With GGA-PBEsol, we obtain for Li8GeO6 (P63cm) (-0.5% [1-100] uniaxial strain) a mean transverse normal strain of 0.120 %.
With GGA-PBEsol, we obtain for ScAg2Mg (Fm-3m) (-1.2% biaxial strain in the (110) plane) a ρ of 6.531 g cm⁻³, an avg. NN distance r_NN of 2.842 angstrom, a distance from scandium to the closest atom in its first coordination shell of 2.852 angstrom, a maximum first-shell bond length around scandium of 2.880 angstrom and a perpendicular strain ε_⊥ along the (110) normal of 0.917 %.
With PET-MAD-S 1.6 (machine-learned potential), we obtain for MgAg4Sb2 (R-3m) an elastic constant C11 of 97.57 GPa, an elastic constant C12 of 74.68 GPa, an elastic constant C13 of 48.32 GPa, an elastic constant C33 of 69.88 GPa and an elastic constant C44 of 4.30 GPa.
With SCAN, we obtain for TaAl (P4/mmm) a lowest optical-branch frequency at the BZ center (negative for an imaginary mode) of 215.2 cm^-1.
With GGA-PBE, we obtain for shandite-type Co3Sn2S2 (biaxial ε_∥ = +0.5%, (0001) plane) a net spin moment of 0.14 μB per atom. When unstrained Co3Sn2S2 (shandite, R-3m) is measured, the saturation moment per atom is 0.12 μB (single crystal, 5 K, VSM hysteresis loop with fit).
Calculations on CsKSnF6 (P3m1) with GGA-PBEsol yield a formation enthalpy of -2.76 eV per atom.
Calculations on MnPtNi2 (R-3m) with PET-OMat-S (machine-learned potential) (remark: not the ground state) yield a lowest optical-branch frequency at the BZ center (negative for an imaginary mode) of 70.57 cm^-1.
Calculations on SrPbZr2O6 (Pmm2) with GGA-PBE yield a calculated band gap of 3.53 eV.
With GGA-PBEsol, we obtain for a two-dimensional (2D) nanosheet of ZrSnS4 (in-plane uniaxial ε = +0.8%, ⊥ shortest lattice translation) a lowest optical-branch frequency at the BZ center (negative for an imaginary mode) of 28.27 cm^-1.
With GGA-PBE, we obtain for KNbO3 (Amm2) (initial symmetry Pm) a calculated minimum direct band gap of 3.070 eV.
Calculations on Cu2AlGaS4 (I-4) with GGA-PBE (remark: doubtful) yield an average electronic part of the relative permittivity of 7.603 and an isotropically averaged refractive index n(λ → ∞) of 2.757.
With GGA-PBE, we obtain for NbSi3C2Ge2 (P3m1) (under 15 GPa pressure) a N(E) within ~0.2 eV of E_F of 0.243 states/eV per atom.
Calculations on PdCoB (Fmmm) with GGA-PBEsol yield a N(E) within ~0.2 eV of E_F of 0.909 states/eV per atom, a spin polarization around the Fermi energy of -50.01 % and a highest spin magnetic moment among all atomic sites of 1.097 μ_B.
Calculations on InGa2AlSb4 (Cm) with DFT-LDA (remark: without LO-TO splitting) yield an ω_max(Γ) of 317 cm^-1.
With MACE-MPA-0 (machine-learned potential), we obtain for In2SbBi (R3m) (remark: without LO-TO splitting) an ω_max(Γ) of 162 cm^-1.
Calculations on a two-dimensional (2D) nanosheet of In4Se3S (biaxial in-plane strain ε = +1%) with PET-OMAD-S (machine-learned potential) yield an energy relative to the unstrained structure of 1.429 meV per atom and an average in-plane stress (tensile positive) of 0.656 N/m.
Calculations on ReAg2Cl6 (R-3) with GGA-PBEsol (remark: not the ground state) yield a net spin moment of 0.33 μB per atom.
Calculations on ε-Cu3Sn (Pmmn) (-2.4% biaxial strain in the (001) plane) with SevenNet-l3i5 (machine-learned potential) yield a volume per atom of 14.3 A^3/atom. Experiment gives unstrained Cu3Sn (Pmmn) a volume of 14.05 Å³/atom (diffraction).
With GGA-PBE, we obtain for NbWHf2O8 (Immm) (using the NbWTi2O8 cell parameters) a N(E) within ~0.4 eV of E_F of 0.444 states/eV per atom.
With GGA-PBE, we obtain for Cu2AlN2I (I-4m2) (remark: doubtful) a unit-cell parameter c of 11.42 angstrom.
Calculations on Ba2BiVO6 (Pm) with GGA-PBEsol yield a ρ of 5.769 g cm⁻³, an avg. NN distance r_NN of 2.043 angstrom, a unit-cell edge length a of 4.151 angstrom, a cell parameter along the b axis of 6.277 angstrom, a unit-cell parameter c of 7.265 angstrom and a lattice angle β of the conventional cell of 106.5 deg.
Calculations on NbTi3Si4 (Pm) with PET-MAD-S 1.6 (machine-learned potential) yield a G_H of 101.7 GPa, an aggregate Young's modulus Y (VRH) of 248.7 GPa, a polycrystalline Poisson's ratio ν (Hill average) of 0.223, a polycrystalline longitudinal elastic wave velocity v_l of 7.657 km/s, an aggregate shear-wave velocity V_S of 4.574 km/s and a Debye temperature (elastic) of 612.5 K.
Calculations on Ti3Mo3Al2C4 (P-3m1) (under 12 GPa pressure) with PET-OMat-S (machine-learned potential) yield a volume per atom of 11.9 A^3/atom.
Calculations on SnCd3Se2Te2 (C2/m) with r²SCAN yield a formation enthalpy of -0.47 eV per atom.
With CHGNet 0.3.0 (machine-learned potential), we obtain for TiBiFe2O6 (R3) (remark: without LO-TO splitting) an ω_max(Γ) of 587 cm^-1.
Calculations on LiGeSi (R3m) with GGA-PBEsol yield a volume per atom of 18.6 A^3/atom.
With PBE+U, we obtain for Gd3O4Br (Cmcm) a unit-cell edge length a of 4.149 angstrom, a cell parameter along the b axis of 12.02 angstrom and a unit-cell parameter c of 11.92 angstrom.
Calculations on Mo2SSeTe2 (P-6m2) (P-6m2 site ordering, fraction of unlike pairs = 0%) with r2SCAN+rVV10 yield a volume per atom of 22.3 A^3/atom.
With PBE+U, we obtain for Rb3NiF5 (P4/mbm) a net spin moment of 0.22 μB per atom.
Calculations on Cu2InAlO4 (C2/m) with GGA-PBEsol yield a unit-cell edge length a of 11.52 angstrom, a cell parameter along the b axis of 3.053 angstrom, a unit-cell parameter c of 5.425 angstrom, a ρ of 5.855 g cm⁻³, an avg. NN distance r_NN of 1.887 angstrom and a lattice angle β of the conventional cell of 98.25 deg.
With HSE, we obtain for a sheet of GeSb2S4 (remark: doubtful: the step to a band edge, which was taken from another method's bands, may not hold here) a calculated band gap of 0.52 eV.
Calculations on Sc5InN6 (P2/m) (biaxial ε_∥ = +0.8%, (001) plane) with r²SCAN yield a m_e* of 0.33 m_e.